Crystal, Space group, System, Method, Remark, Result, lab value
rhombohedral Ag2MgHgF6, R-3, -, PET-MAD-S 1.6 (machine-learned potential), -, Hill shear modulus 11.88 GPa; Hill-averaged Young's modulus 33.74 GPa; Poisson's ratio from the Hill-averaged bulk and shear moduli 0.419; isotropic aggregate VP 3.580 km s⁻¹; polycrystalline transverse sound velocity 1.333 km s⁻¹; ΘD (elastic) 187.9 K, -
rhombohedral CuGeAsSe, R3m, -, PET-MAD-S 1.6 (machine-learned potential), "metallic, and in good metals electrons carry most of the heat; the lattice part leaves out scattering by electrons, so may be too high", "lowest zone-center optical phonon frequency (negative if imaginary) 57.45 cm⁻¹; lattice thermal conductivity at 300 K, averaged over x, y and z 11.49 W/(m K); κL (⊥ c, 300 K) 12.54 W/(m K); κL along the c axis at 300 K 9.398 W/(m K); isotopically pure lattice thermal conductivity κ_pure at 300 K, averaged over x, y and z 11.78 W/(m K)", -
monoclinic Pb4S3Te, C2/m, -, PET-MAD-S 1.6 (machine-learned potential), -, E_f -0.63 eV atom⁻¹, -
monoclinic Cs3KRb2Au3Br3, Cm, -, DFT (PBEsol), -, static dielectric constant ε0 6.2, -
monoclinic hafnium trisulphide, P2_1/m, +3% uniaxial deformation along [010], r2SCAN+D3(BJ), -, strain energy 8.530 meV per atom; uniaxial stress (tension positive) 4.397 GPa, -
hexagonal silicon(IV) oxide, P6_322, -, DFT (PBEsol), without LO-TO splitting, highest Γ-point phonon frequency 1242 cm⁻¹, SiO2 (P42/mnm): highest zone-centre phonon 966.2 cm⁻¹ (Raman)
orthorhombic ScAlTa2O8, Cmmm, -, DFT (PBEsol), -, E_f -3.08 eV atom⁻¹, -
orthorhombic GaAl2As3, Immm, -, GFN1-xTB (tight binding), -, V/N 17.5 Å³ per atom, -
ZrAlC2, P4/mmm, -, PET-OMat-S (machine-learned potential), -, Hill shear modulus 108.3 GPa; Hill-averaged Young's modulus 271.0 GPa; elastic constant C11 374.6 GPa; elastic constant C12 90.68 GPa; elastic constant C13 101.5 GPa; elastic constant C33 304.2 GPa, -
1T-cobalt ditelluride, -, -, r2SCAN+SOC, doubtful, Fermi velocity averaged over the Fermi surface 5.423 10⁵ m/s, -
AlCo2Ni, P4/mmm, -, r2SCAN+rVV10, -, E_f -0.25 eV atom⁻¹, -
tetragonal MgAg2SnSe4, I-4, -, HSE06 hybrid DFT, -, calculated lowest direct bandgap 1.317 eV, -